Calculated properties

Crystal & Space group & System & Method & Remark & Mean atomic volume [A^3/atom] & observed \\
\hline
Y4Rh2Co2BC & I4/mmm, #139 & uniaxially strained by -0.5% along [001] & HSE06 hybrid DFT & doubtful & 17.9 & - \\
Mg6RhPt5 & Cmmm, #65 & uniaxially strained by -4.5% along [010] & PET-MAD-S 1.6 (machine-learned potential) & - & 15.2 & - \\
Mo2Al3 & I4/mmm, #139 & at 6 GPa & TM & - & 14.6 & - \\
Mn2B & Fddd & -1.5% biaxial strain in the (100) plane & DFT (PBEsol) & - & 8.3 & unstrained Mn2B (I4/mcm): volume 9.29 Å³/atom (diffraction) \\
LiNa2F6 & P321, #150 & - & DFT (PBEsol) & - & 11.4 & - \\
ScAl2Ga2N5 & Imm2 & - & r2SCAN meta-GGA & - & 11.6 & - \\
niobium monoxide (NbO) & Pm-3m, #221 & - & PET-OMAD-S (machine-learned potential) & - & 12.3 & volume 12.44 Å³/atom (diffraction) \\
Sr4In6O12S & I-43m & - & DFT (PBEsol) & - & 22.2 & - \\
NdNi2C2 & Fddd, #70 & - & DFT (PBE) & - & 12.1 & - \\
copper indium diselenide (CuInSe2) & R3m, #160 & - & DFT (PBEsol) & - & 24.0 & CuInSe2 (I-42d): volume 24.26 Å³/atom (diffraction) \\
Zr3Mo3Ge2Si & P-62m, #189 & - & MACE-MPA-0 (machine-learned potential) & - & 17.2 & - \\
KNaAl2Ge2 & P4mm & - & PET-OMAD-S (machine-learned potential) & - & 23.5 & - \\